{"compound": "Gd₂NiP₂", "space_group": "P6₃/mmc", "method": "DFT (r2SCAN)", "modulus of rigidity [GPa]": 60, "Young modulus [GPa]": 152}
{"compound": "Si2Te", "space_group": "P-1", "method": "r²SCAN+D4", "calculated difference between the minimum direct gap and the fundamental band gap of the freestanding monolayer [eV]": 0.31, "ionisation energy of a free-standing layer [eV]": 4.73, "vacuum level difference across the freestanding monolayer [eV]": 0.00, "calculated bandgap difference ΔEg (isolated layer minus bulk crystal) [eV]": 0.65, "isolated-layer net areal moment density m/A [μB per nm²]": 0}
{"compound": "HfMoN", "space_group": "P4/nmm", "method": "DFT (r2SCAN)", "degree of elongation of the equilibrium particle shape": 1, "equilibrium crystal shape (ECS) flatness": 1.37, "dominant facet family's share of the equilibrium crystal shape (ECS) area [%]": 56, "area-averaged γ of the equilibrium crystal shape (ECS) [J/m²]": 1.935, "E_form (5 nm NP) [eV/atom]": -1.041, "ECS sphericity": 0.81}
{"compound": "SnGeS4", "space_group": "I-4", "method": "DFT (r2SCAN)", "magnetic moment [μB per atom]": 0.0}
{"compound": "Ba₃ZrTi₂O₉ (101̄0)", "space_group": "P6₃/mmc", "method": "DFT (r2SCAN)", "ionization potential [eV]": 5.1}
{"compound": "Sr₅Ga₂As₆", "space_group": "Pbam", "method": "DFT (r2SCAN)", "density [g/cm3]": 4.80, "E_compound − E_competing phases [meV per atom]": 7, "crystal binding energy relative to isolated atoms [eV/atom]": 3.57}
{"compound": "Cr₂F₅", "space_group": "C2/c", "experiment": "volume = 12.85 Å³/atom (diffraction)", "method": "r²SCAN+U", "volume [Å^3/atom]": 13}
{"compound": "Sr-gehlenite (Sr₂Al₂SiO₇)", "space_group": "P4̄2₁m", "experiment": "formation enthalpy = -941.83 kcal/mol, or -3.4035 eV/atom (298 K)", "method": "r²SCAN+rVV10", "formation energy per atom [eV/atom]": -3.3}
{"compound": "TcFe3Al2", "space_group": "Cmmm", "method": "DFT (r2SCAN)", "formation energy per atom [eV/atom]": -0.2}
{"compound": "La₆CoPb₂", "space_group": "Amm2", "method": "DFT (r2SCAN)", "magnetic moment [μB per atom]": 0.0}
{"compound": "Sc₂InSe₄", "space_group": "C2/m", "method": "DFT (r2SCAN)", "magnetic moment [μB per atom]": 0.0}
{"compound": "U₈Al₂₃", "space_group": "P4/mmm", "system": "NSP calculation", "method": "DFT (r2SCAN)", "volume [Å^3/atom]": 19}